Calculated properties

When RbI (Fm-3m) is measured, the volume is 49.21 Å³/atom (diffraction).
Q: What does DFT (LDA) give for rocksalt rubidium iodide?
A: The volume is 44.8 Å³ per atom.

Q: What does DFT-r2SCAN give for Cr5Ge3 (I4/mcm)?
A: The volume is 14.7 Å³ per atom.

When PbPd3 (Pm-3m) is measured, the volume is 16.16 Å³/atom (diffraction).
Q: What does revTPSS give for L12 PbPd3?
A: The volume is 16.4 Å³ per atom.

In experiments on Pd2Si (P-62m), the volume is 13.94 Å³/atom (diffraction).
Q: What does RPBE give for hexagonal dipalladium silicide?
A: The volume is 14.7 Å³ per atom.